Computed values

Na4K2I5Cl (space group C2/m); HSE06 hybrid DFT; electron band mass 0.32 m₀
orthorhombic Ti3MoIn2 intermetallic (space group Cmmm, No. 65); r2SCAN meta-GGA; average volume per atom 17.8 Å3/atom
MnZnCu2Te4 (space group P-42m); HSE06 hybrid DFT (remark: not the ground state); magnetic moment 0.00 μB/atom
cubic barium strontium mercury silicide (BaSrHgSi) (space group F-43m, No. 216); DFT-LDA; theoretical band gap 0.00 eV
orthorhombic sodium hydrogen selenide (space group Ama2, No. 40); HSE06+BSE; median photon energy hν for optical transitions 5.599 eV
monoclinic calcium ruthenium oxide (Ca3RuO6) (space group C2/m, No. 12); r2SCAN meta-GGA; E_form -2.41 eV atom⁻¹
LuCoGaO4 (space group Cm), at 12 GPa; r2SCAN meta-GGA; magnetic moment 0.00 μB/atom
orthorhombic molybdenum tungsten telluride (MoW3Te8) (space group Imm2, No. 44), biaxial ε_∥ = -1%, (010) plane; r²SCAN+rVV10; maximum first-shell W–neighbour separation r_max 2.721 Å; lattice strain perpendicular to the (010) planes 0.535 %
BaMgZn2 (space group R3m), -2% uniaxial strain along [0001]; r²SCAN+SOC (remark: doubtful); strain energy per atom 1.649 meV per atom
monoclinic Ti4Pb2O9F2 (space group C2/m, No. 12), biaxial ε_∥ = -2%, (010) plane; optB88-vdW; theoretical band gap 2.27 eV; vs lab value: unstrained Ti4Pb2O9F2 (C2/m): optical gap = 3.0 eV (at an unstated temperature, by diffuse reflectance spectroscopy)
monoclinic Ni3Ag7 intermetallic (space group C2/m, No. 12); r2SCAN meta-GGA; ρ 10.18 g cm⁻³; mean nearest-neighbour distance 2.701 Å; unit-cell edge length a 14.20 Å; b 3.921 Å; c lattice constant 5.580 Å; β angle of the conventional unit cell 102.1 degrees
A15 IrTi3, +2.25% [110] uniaxial strain; WC (remark: doubtful: the cells may differ in a second way, such as a distortion that only some of them made, so their differences needn't come from the stated change); density of states N(E) averaged over approximately E_F ± 0.2 eV 1.228 states/eV per atom